According to Meep, on r2SCAN with the gap of HSE06, HfGeBr4Cl2 (P1) has a wire-grid extinction ratio at 193 nm of 31.6 dB and a wire-grid transmittance at 193 nm of 30 %. At the r2SCAN level, WO3 (P31m) shows a formation energy of -2.3 eV per atom. As measured, WO3 (P21/c) has a formation enthalpy of -842.9 kJ/mol. According to r2SCAN, a (100)-oriented surface of K2ZnSn (Cmcm) has an ionization potential of 1.8 eV. According to r2SCAN, SrCaOs6Pt2Sb24 (R-3) has a bulk modulus of 106 GPa. According to r2SCAN+rVV10, a (001)-oriented surface of CdCr2Te3 (I-4m2) has a surface energy of 0.4 J/m². At the r2SCAN level, a (20-1)-oriented surface of Sc4ZrAu5 (C2/m) (remark: perhaps lowered by a distortion) shows a surface energy of 1.3 J/m². At the r2SCAN level, a (01-1)-oriented surface of MgAl4Te7 (P1) shows a surface energy of 0.3 J/m². At the r2SCAN, for the best-conducting or the mean polarisation level, Li2PtAl3O6 (R-3m) (remark: above a zero of ε1 at 1.86 eV that is too damped to count) shows an energy of the lowest plasmon for the best-conducting or the mean polarisation of 4.07 eV. At the linear response in r2SCAN level, Y4InN3 (P6_3/mmc) (spin-orbit: if heavy) shows an electron-phonon coupling λ of 0.40. At the r2SCAN+rVV10 level, the (001) surface of CsYAgTe3 (Cmcm) shows a surface energy of 0.4 J/m². At the r2SCAN level, Sc3ZrTiN5 (R3m) shows a bulk modulus of 237 GPa. According to r2SCAN, Li5Ti8O16 (P-42m) (remark: the magnetic order is undecided) has a largest atomic moment of 0.17 μB, a magnetisation of 0.04 T, a size of the spin polarisation at Fermi level of 39 % and a lead of parallel spins over the best other order of 3.7 meV per magnetic atom.